Calculated properties

When Al1 B1 P1 Sb1 (No. 156) (+0.8% [0001] uniaxial strain) is calculated with PBEsol on HSE06 bands + SOC, the one-third of the trace of the electron mobility tensor at 300 K is 657.1 cm²/(V s), the electron mobility along the stress direction at 300 K is 837.2 cm²/(V s), the mean electron mobility transverse to the applied stress at 300 K is 567.0 cm²/(V s), the direction-averaged hole drift mobility at 300 K is 1169 cm²/(V s), the μ_h along the stress axis at 300 K is 421.4 cm²/(V s) and the 300 K mobility of holes averaged over directions perpendicular to the stress is 1543 cm²/(V s).
We ran PBEsol on HSE06 bands + SOC on B3 ZnO (-1% [001] uniaxial strain) and found that its one-third of the trace of the electron mobility tensor at 300 K is 306.9 cm²/(V s), its electron mobility along the stress direction at 300 K is 312.1 cm²/(V s) and its mean electron mobility transverse to the applied stress at 300 K is 304.3 cm²/(V s). Experimentally, unstrained ZnO (zincite, P63mc) has an electron mobility of 200 cm²/(V s) (lattice mobility).
When Al1 Ga1 N2 (No. 123) is calculated with PBEsol on HSE06 bands + SOC, the one-third of the trace of the electron mobility tensor at 300 K is 1014 cm²/(V s), the basal-plane electron mobility at 300 K is 921.2 cm²/(V s), the mobility of electrons parallel to the c axis at T = 300 K is 1199 cm²/(V s), the mean electron mobility in the plane of strain at 300 K is 921.2 cm²/(V s) and the μ_e at 300 K (⊥ strained plane) is 1199 cm²/(V s). In the lab, Al0.5Ga0.5N (alloy, P63mc) shows an electron mobility of 74 cm²/(V s) (film, 4.4e+18 carriers per cm³, n-type, Si-In co-doped) and an electron mobility of 33.6 cm²/(V s) (film, doped, 1.4e+18 carriers per cm³, 295 K, Hall mobility, van der Pauw Hall effect).
When Hf1 Pt1 Si1 (No. 216) ((111) biaxial strain, ε = -1.5%) is calculated with PBEsol on HSE06 bands + SOC, the one-third of the trace of the electron mobility tensor at 300 K is 57.38 cm²/(V s), the mean electron mobility in the plane of strain at 300 K is 54.08 cm²/(V s), the μ_e at 300 K (⊥ strained plane) is 63.99 cm²/(V s), the direction-averaged hole drift mobility at 300 K is 209.7 cm²/(V s), the ⟨μ_h⟩ in the strained plane (300 K) is 261.2 cm²/(V s) and the out-of-plane hole mobility at 300 K (normal to the strain plane) is 106.7 cm²/(V s).
When C2 Hf1 Si1 (No. 156) ((0001) biaxial strain, ε = -0.8%) is calculated with PBEsol on HSE06 bands + SOC, the one-third of the trace of the electron mobility tensor at 300 K is 561.0 cm²/(V s), the mean electron mobility in the plane of strain at 300 K is 777.7 cm²/(V s), the μ_e at 300 K (⊥ strained plane) is 127.5 cm²/(V s), the direction-averaged hole drift mobility at 300 K is 71.30 cm²/(V s), the ⟨μ_h⟩ in the strained plane (300 K) is 87.55 cm²/(V s) and the out-of-plane hole mobility at 300 K (normal to the strain plane) is 38.80 cm²/(V s).
When B3N2P (I-4m2) (-1% biaxial strain in the (100) plane) is calculated with PBEsol on HSE06 bands + SOC, the one-third of the trace of the electron mobility tensor at 300 K is 529.7 cm²/(V s), the mean electron mobility in the plane of strain at 300 K is 559.0 cm²/(V s), the μ_e at 300 K (⊥ strained plane) is 471.1 cm²/(V s) and the ⟨μ_h⟩ in the strained plane (300 K) is 289.4 cm²/(V s).
We ran PBEsol on HSE06 bands + SOC on berndtite (SnS2) (No. 164) and found that its one-third of the trace of the electron mobility tensor at 300 K is 75.86 cm²/(V s), its basal-plane electron mobility at 300 K is 80.64 cm²/(V s), its mobility of electrons parallel to the c axis at T = 300 K is 66.29 cm²/(V s), its mean electron mobility in the plane of strain at 300 K is 80.64 cm²/(V s), its μ_e at 300 K (⊥ strained plane) is 66.29 cm²/(V s) and its direction-averaged hole drift mobility at 300 K is 15.83 cm²/(V s). In the lab, SnS2 (P-3m1) shows an electron mobility of 18 cm²/(V s) (Hall mobility, n-type) and an electron mobility of 50 cm²/(V s) (single crystal).
We ran PBEsol on HSE06 bands + SOC on Al1 N2 Sc1 (No. 166) ((0001) biaxial strain, ε = -0.8%) and found that its one-third of the trace of the electron mobility tensor at 300 K is 527.0 cm²/(V s), its mean electron mobility in the plane of strain at 300 K is 510.4 cm²/(V s), its μ_e at 300 K (⊥ strained plane) is 560.4 cm²/(V s), its direction-averaged hole drift mobility at 300 K is 325.4 cm²/(V s), its ⟨μ_h⟩ in the strained plane (300 K) is 174.8 cm²/(V s) and its out-of-plane hole mobility at 300 K (normal to the strain plane) is 626.6 cm²/(V s).
We ran PBEsol on HSE06 bands + SOC on delafossite AgInO2 and found that its one-third of the trace of the electron mobility tensor at 300 K is 335.8 cm²/(V s), its basal-plane electron mobility at 300 K is 296.6 cm²/(V s), its mobility of electrons parallel to the c axis at T = 300 K is 414.2 cm²/(V s), its mean electron mobility in the plane of strain at 300 K is 296.6 cm²/(V s), its μ_e at 300 K (⊥ strained plane) is 414.2 cm²/(V s) and its direction-averaged hole drift mobility at 300 K is 17.26 cm²/(V s). Experiment gives AgInO2 (delafossite, R-3m) an electron mobility of 1.4 cm²/(V s) (film, 3.3e+20 carriers per cm³, 298 K, Hall mobility, n-type, Sn doped).
When TiSiC2 (R3m) is calculated with PBEsol on HSE06 bands + SOC (remark: doubtful), the one-third of the trace of the electron mobility tensor at 300 K is 60.04 cm²/(V s), the basal-plane electron mobility at 300 K is 63.59 cm²/(V s), the mobility of electrons parallel to the c axis at T = 300 K is 52.93 cm²/(V s), the mean electron mobility in the plane of strain at 300 K is 63.59 cm²/(V s) and the μ_e at 300 K (⊥ strained plane) is 52.93 cm²/(V s).
When Al1 Sb1 is calculated with PBEsol on HSE06 bands + SOC, the one-third of the trace of the electron mobility tensor at 300 K is 343.0 cm²/(V s), the mean electron mobility in the plane of strain at 300 K is 343.0 cm²/(V s), the μ_e at 300 K (⊥ strained plane) is 343.0 cm²/(V s), the direction-averaged hole drift mobility at 300 K is 465.0 cm²/(V s), the ⟨μ_h⟩ in the strained plane (300 K) is 465.0 cm²/(V s) and the out-of-plane hole mobility at 300 K (normal to the strain plane) is 465.0 cm²/(V s). As measured, it has an electron mobility of 200 cm²/(V s) (ZnS type) and a hole mobility of 420 cm²/(V s) (ZnS type).
When GaAlP2 (P3m1) (+1% uniaxial strain along [0001]) is calculated with PBEsol on HSE06 bands + SOC, the one-third of the trace of the electron mobility tensor at 300 K is 408.6 cm²/(V s), the electron mobility along the stress direction at 300 K is 456.1 cm²/(V s), the mean electron mobility transverse to the applied stress at 300 K is 384.9 cm²/(V s), the direction-averaged hole drift mobility at 300 K is 169.6 cm²/(V s), the μ_h along the stress axis at 300 K is 112.7 cm²/(V s) and the 300 K mobility of holes averaged over directions perpendicular to the stress is 198.1 cm²/(V s).
When ZnGeN2 (R-3m) (-1% biaxial strain in the (0001) plane) is calculated with PBEsol on HSE06 bands + SOC, the one-third of the trace of the electron mobility tensor at 300 K is 233.2 cm²/(V s), the mean electron mobility in the plane of strain at 300 K is 245.3 cm²/(V s), the μ_e at 300 K (⊥ strained plane) is 208.9 cm²/(V s), the direction-averaged hole drift mobility at 300 K is 65.08 cm²/(V s), the ⟨μ_h⟩ in the strained plane (300 K) is 52.62 cm²/(V s) and the out-of-plane hole mobility at 300 K (normal to the strain plane) is 89.99 cm²/(V s). As measured, ZnGeN2 (phase not stated) has an electron mobility of 17 cm²/(V s) (highest obtained, unintentionally n-type, defective film on sapphire).
We ran PBEsol on HSE06 bands + SOC on Ga1 N1 ((0001) biaxial strain, ε = -2.25%) and found that its one-third of the trace of the electron mobility tensor at 300 K is 1544 cm²/(V s), its mean electron mobility in the plane of strain at 300 K is 1513 cm²/(V s), its μ_e at 300 K (⊥ strained plane) is 1606 cm²/(V s), its direction-averaged hole drift mobility at 300 K is 74.63 cm²/(V s), its ⟨μ_h⟩ in the strained plane (300 K) is 87.00 cm²/(V s) and its out-of-plane hole mobility at 300 K (normal to the strain plane) is 49.90 cm²/(V s). When unstrained Ga1 N1 (wurtzite, P63mc) is measured, the electron mobility is 1000 cm²/(V s) and the hole mobility is 30 cm²/(V s) (highest value).
We ran PBEsol on HSE06 bands + SOC on MgGeN2 (P3m1) and found that its one-third of the trace of the electron mobility tensor at 300 K is 583.0 cm²/(V s), its basal-plane electron mobility at 300 K is 630.9 cm²/(V s), its mobility of electrons parallel to the c axis at T = 300 K is 487.1 cm²/(V s), its mean electron mobility in the plane of strain at 300 K is 630.9 cm²/(V s) and its μ_e at 300 K (⊥ strained plane) is 487.1 cm²/(V s).
When Ga1 P1 is calculated with PBEsol on HSE06 bands + SOC, the one-third of the trace of the electron mobility tensor at 300 K is 281.9 cm²/(V s) and the direction-averaged hole drift mobility at 300 K is 237.9 cm²/(V s). In the lab, it shows an electron mobility of 150 cm²/(V s) (zincblende, 300 K, intrinsic) and a hole mobility of 150 cm²/(V s) (300 K, handbook's upper value for pure samples).